Q: What does HSE06 give for Sr2CdBi2 (Cmc21) (remark: without LO-TO splitting)?
A: The highest Γ-point phonon frequency is 143 cm⁻¹.

Q: What does r2SCAN give for ZrRuRhGa (F-43m, #216) ([110]–[001] shear strain: +2.25%) (remark: without LO-TO splitting)?
A: The highest Γ-point phonon frequency is 221 cm⁻¹.

Q: What does PBEsol give for Zn6S3Se2Te (P3m1, #156) (remark: without LO-TO splitting)?
A: The highest Γ-point phonon frequency is 327 cm⁻¹.

Task: estimate the vdW-DF2 result for HfRuIrAl (F-43m, #216) (+2% strain along the [111] axis, no transverse cell relaxation) (remark: without LO-TO splitting).
Answer: highest Γ-point phonon frequency 237 cm⁻¹

Task: estimate the PBEsol result for SiSe2 (I-42d, #122) (remark: without LO-TO splitting).
Answer: highest Γ-point phonon frequency 444 cm⁻¹
Experimentally, SiSe2 (bulk chain structure of edge-sharing tetrahedra, Ibam) has a highest zone-centre phonon of 515 cm⁻¹ (Raman).

Task: estimate the r2SCAN result for spinel ZnSc2O4 (remark: without LO-TO splitting).
Answer: highest Γ-point phonon frequency 633 cm⁻¹

Task: estimate the LDA result for ordered Cd0.75Hg0.25S0.75Se0.25 (R3m, #160) (remark: without LO-TO splitting).
Answer: highest Γ-point phonon frequency 283 cm⁻¹

Q: What does PBEsol give for Ru2Al7 (P-31m, #162) (remark: without LO-TO splitting)?
A: The highest Γ-point phonon frequency is 362 cm⁻¹.

Task: estimate the PBEsol result for AcZn2VN4 (I-42m, #121) (-2% [001] uniaxial strain) (remark: without LO-TO splitting).
Answer: highest Γ-point phonon frequency 776 cm⁻¹

Task: estimate the PBEsol result for BaRhAl6 (P4/mmm, #123) (remark: without LO-TO splitting).
Answer: highest Γ-point phonon frequency 375 cm⁻¹

Task: estimate the PBEsol result for Ru3Al5 (I4mm, #107) (remark: without LO-TO splitting).
Answer: highest Γ-point phonon frequency 401 cm⁻¹

Q: What does PBEsol give for MgLa2VO6 (R-3) (remark: without LO-TO splitting)?
A: The highest Γ-point phonon frequency is 720 cm⁻¹.

Q: What does LDA give for cinnabar-type HgSe (P3221) (-1.5% biaxial strain in the (11-20) plane) (remark: without LO-TO splitting)?
A: The highest Γ-point phonon frequency is 212 cm⁻¹.
In the lab, unstrained HgSe (F-43m) shows a highest zone-centre phonon of 132 cm⁻¹ (far-infrared reflectivity).

Task: estimate the HSE06 result for Pt5Au (P4/mmm) (-2.4% biaxial strain in the (001) plane) (remark: without LO-TO splitting).
Answer: highest Γ-point phonon frequency 177 cm⁻¹

Q: What does PET-OMat-S+D3(BJ) (machine-learned potential) give for wurtzite CdS (P63mc) (+0.75% shear strain between [0001] and [1-100]) (remark: without LO-TO splitting)?
A: The highest Γ-point phonon frequency is 297 cm⁻¹.
Experiment gives CdS (F-43m) a highest zone-centre phonon of 246 cm⁻¹ (film, 4.1 nm, 100 K, in situ resonant Raman).

Q: What does PBEsol give for InGa2B2Sb5 (R3m, #160) (remark: without LO-TO splitting)?
A: The highest Γ-point phonon frequency is 537 cm⁻¹.

Task: estimate the PET-MAD-S 1.6 (machine-learned potential) result for La2Rh2Ag (P2/m, #10) (-1.2% equibiaxial strain in (001)) (remark: without LO-TO splitting).
Answer: highest Γ-point phonon frequency 160 cm⁻¹

Q: What does PBEsol give for BAlAs2 (Pmm2, #25) (+3% equibiaxial strain in (001)) (remark: without LO-TO splitting)?
A: The highest Γ-point phonon frequency is 604 cm⁻¹.

Q: What does PBEsol give for Sc2PC (R-3m) (remark: without LO-TO splitting)?
A: The highest Γ-point phonon frequency is 532 cm⁻¹.

Task: estimate the r2SCAN result for In2STe2 (Imm2, #44) (remark: without LO-TO splitting).
Answer: highest Γ-point phonon frequency 331 cm⁻¹

Task: estimate the PET-OMat-S (machine-learned potential) result for B6Ge (R-3m, #166) (remark: without LO-TO splitting).
Answer: highest Γ-point phonon frequency 941 cm⁻¹

Q: What does r2SCAN give for M'-type LuTaO4 (remark: without LO-TO splitting)?
A: The highest Γ-point phonon frequency is 823 cm⁻¹.

Q: What does r2SCAN give for K3Na6As2P (Immm) (remark: without LO-TO splitting)?
A: The highest Γ-point phonon frequency is 208 cm⁻¹.

Q: What does PBEsol give for CaFeF6 (R-3, #148) (remark: without LO-TO splitting)?
A: The highest Γ-point phonon frequency is 597 cm⁻¹.